Simulation summary

Q: What does DFT-LDA give for a free-standing 2D crystal of TiMoTe2Se2 (remark: doubtful: the gap is so narrow that the bands may be crossed or inverted)?
A: The computed band gap E_g is 0.07 eV.

Q: What does r²SCAN+D3(BJ) give for a free-standing 2D crystal of TaSTe [R3m, No. 160] (layer count 4)?
A: The computed band gap E_g is 0.00 eV.

Q: What does GGA-PBEsol give for the (11-20) surface of ScAlO3 [R3c] (5.1 Å film)?
A: The computed band gap E_g is 3.61 eV.

Q: What does r²SCAN give for a Si2GeSn(11-20) slab [R3m, No. 160] (H-passivated thin film, t = 8.2 Å)?
A: The computed band gap E_g is 1.36 eV.

Q: What does r²SCAN give for a FeB-type hafnium monosilicide(100) slab [Pnma, No. 62] (film 6.8 angstroms in thickness)?
A: The computed band gap E_g is 0.00 eV.

Q: What does PBE+D3(BJ) give for a free-standing 2D crystal of arsenic triselenide (As2Se3)?
A: The computed band gap E_g is 1.55 eV.

Task: estimate the GGA-PBE result for Mo3CoB3 [Cmcm, No. 63].
Answer: computed band gap E_g 0.00 eV

As measured, Sb2Te3 (R-3m) has a band gap of 0.3 eV (300 K).
Q: What does GGA-PBE give for antimony telluride (Sb2Te3) [Immm, No. 71]?
A: The computed band gap E_g is 0.00 eV.

Task: estimate the GGA-PBE result for a MoRuGe2(100) slab [P2_1, No. 4] (film 9.8 angstroms in thickness).
Answer: computed band gap E_g 0.00 eV

Task: estimate the PBE+D3(BJ) result for a free-standing 2D crystal of ZnSiS3 [R3m, No. 160] (1L nanosheet).
Answer: computed band gap E_g 0.00 eV

Experimentally, WSi2 (hexagonal, P6222) has a band gap of 0.4 eV (film, from temperature dependence of resistivity, resistivity versus temperature).
Q: What does r²SCAN+D3(BJ) give for C40 tungsten disilicide (remark: doubtful: the gap is so narrow that the bands may be crossed or inverted)?
A: The computed band gap E_g is 0.12 eV.

Task: estimate the HSE result for the (11-20) surface of MnHgSeTe [P3m1] (8.8 Å film) (remark: not the ground state).
Answer: computed band gap E_g 1.32 eV

Q: What does GW (G₀W₀@PBE) give for HfZrTi2O8 [I-4, No. 82]?
A: The computed band gap E_g is 4.91 eV.

Task: estimate the r²SCAN result for TaNb3C2N2 [I4/mmm].
Answer: computed band gap E_g 0.00 eV

Q: What does r²SCAN+D3(BJ) give for PI3 [R-3]?
A: The computed band gap E_g is 2.18 eV.

In experiments on InN (phase not stated), the band gap is 0.7 eV (298 K, low doping, approximate).
Task: estimate the WC result for rock-salt InN [Fm-3m].
Answer: computed band gap E_g 0.00 eV

Experimentally, bulk InSb2Se4Br (C2/m) has a band gap of 1.35 eV (UV-vis diffuse reflectance).
Task: estimate the PBE+D3(BJ) result for a sheet of InSb2Se4Br [C2/m] (1 layer).
Answer: computed band gap E_g 1.19 eV

Task: estimate the WC result for a MgZn4Te5(11-20) slab [R3m, No. 160] (film 6.5 angstroms in thickness).
Answer: computed band gap E_g 1.85 eV

Q: What does HSE give for a free-standing 2D crystal of Mo2SeTe3 (remark: doubtful: the k-points may have missed a band edge, or a crossing of bands)?
A: The computed band gap E_g is 0.24 eV.

Q: What does rSCAN give for CaGa2Sb2 [R-3m, No. 166]?
A: The computed band gap E_g is 0.00 eV.

As measured, Bi2OS2 (P4/nmm) has an optical gap of 0.99 eV (from a Tauc plot that assumes a direct transition, at an unstated temperature, by diffuse reflectance, on a powder).
Q: What does HSE06@PBE give for a free-standing 2D crystal of Bi2OS2 [P4/nmm, No. 129] (layer count 2)?
A: The computed band gap E_g is 1.05 eV.

In the lab, bulk KF (Fm-3m) shows a band gap of 10.8 eV.
Task: estimate the GGA-PBEsol result for the (001) surface plane of potassium fluoride (KF) [Fm-3m, No. 225] (film 16.3 angstroms in thickness).
Answer: computed band gap E_g 5.29 eV

Experiment gives BN (P-6m2) an optical gap of 6.15 eV (nanostructure, 1 layer, 4 K, deep-UV reflectance contrast).
Q: What does rVV10 give for a free-standing 2D crystal of boron nitride (BN) [P-6m2, No. 187] (1L nanosheet)?
A: The computed band gap E_g is 4.51 eV.

Task: estimate the GGA-PBEsol result for MnBiFe2O6 [R3, No. 146] (remark: not the ground state).
Answer: computed band gap E_g 0.00 eV

Experimentally, BiSbSe2Te (alloy, R-3m) has a band gap of 0.26 eV (5 K, onset of infrared transmittance).
Q: What does DFT-LDA give for BiSbSe2Te [R3m, No. 160]?
A: The computed band gap E_g is 0.26 eV.

Task: estimate the HSE result for a free-standing 2D crystal of titanium trisulfide (TiS3).
Answer: computed band gap E_g 1.12 eV

In the lab, Cd4HgTe5 (alloy, F-43m) shows a band gap of 1.05 eV (300 K, optical transmission).
Task: estimate the r²SCAN+D4 result for Cd4HgTe5 [I-4, No. 82].
Answer: computed band gap E_g 0.91 eV

Q: What does HSE06@PBE give for the (100) surface of InGa2N3 [Cmc21] (5.0 Å film)?
A: The computed band gap E_g is 2.22 eV.

Task: estimate the WC result for NaCu4O4 [P-3m1, No. 164].
Answer: computed band gap E_g 0.00 eV

Measurements on Lu2Si2O7 (C2/m) find an optical gap of 7.15 eV (10 K, exciton peak in synchrotron VUV luminescence excitation).
Q: What does BLYP give for Lu2Si2O7 [C2/m]?
A: The computed band gap E_g is 4.75 eV.

Q: What does PBE+SOC give for SnSi2Ge5 [P-42m, No. 111]?
A: The computed band gap E_g is 0.00 eV.

Q: What does HSE06@PBE give for a Li2TaNbO6(11-20) slab [R-3, No. 148] (film 10.3 angstroms in thickness)?
A: The computed band gap E_g is 5.06 eV.